2H-SiC (P63mc): calculated and measured properties

### Volume
| source | value | notes |
|---|---|---|
| PBEsol | 10.36 Å³/atom | calculated |
| PBEsol+D3 | 10.39 Å³/atom | calculated |
| LAK | 10.41 Å³/atom | calculated |
| TPSS | 10.39 Å³/atom | calculated |
| HSE06 | 10.27 Å³/atom | calculated |
| PET-OMAD-S (machine-learned potential) | 10.36 Å³/atom | calculated |
| r2SCAN+D3(BJ) | 10.23 Å³/atom | calculated |
| LDA | 10.14 Å³/atom | calculated |
| r²SCAN | 10.34 Å³/atom | calculated |
| PW91 | 10.64 Å³/atom | calculated |
| PBE | 10.5 Å³/atom | calculated |
| vdW-DF2 | 11.17 Å³/atom | calculated |
| RPBE | 10.69 Å³/atom | calculated |
| CHGNet 0.3.0 (machine-learned potential) | 10.51 Å³/atom | calculated |
| measured | 10.34 Å³/atom | diffraction |

### Band gap
| source | value | notes |
|---|---|---|
| GW (G0W0@HSE06) | 3.53 eV | calculated |
| PBE | 2.30 eV | calculated |
| HSE06+D3(BJ) | 3.18 eV | calculated |
| PBEsol | 2.12 eV | calculated |
| PBEsol+D3(BJ) | 2.10 eV | calculated |
| G0W0@r2SCAN, by G0W0, as the ionisation rates use it | 3.52 eV | calculated |
| GW (G0W0@PBE) | 3.13 eV | calculated |
| GW (G0W0@LDA) | 3.21 eV | calculated |
| HSE06 | 3.17 eV | calculated |
| LDA | 2.16 eV | calculated |
| PBE0 | 3.92 eV | calculated |
| RPBE | 2.36 eV | calculated |
| GW (G0W0@PBEsol) | 3.14 eV | calculated |
| r2SCAN0 | 4.13 eV | calculated |
| measured | 3.3 eV | 2H |

### Electronic dielectric constant
| source | value | notes |
|---|---|---|
| r2SCANh | 6.4 | calculated |
| HSE06 | 6.44 | calculated |
| PBE | 7.075 | calculated |
| PBE+D3 | 7.056 | calculated |
| LDA | 7.054 | calculated |
| revPBE | 7.099 | calculated |
| PBEsol+D3(BJ) | 7.128 | calculated |
| r2SCAN+rVV10 with independent particles and HSE06's gap | 6.24 | calculated |
| PBEsol | 7.144 | calculated |
| r2SCAN+D4 | 6.569 | calculated |
| r²SCAN | 6.59 | calculated |
| HSE06, on the structure from r2SCAN | 6.44 | calculated |
| r2SCAN shifted to the HSE06 gap | 6.23 | calculated |
| PBE+D3(BJ) | 7.075 | calculated |
| measured | 6.51 | 2H, in the basal plane |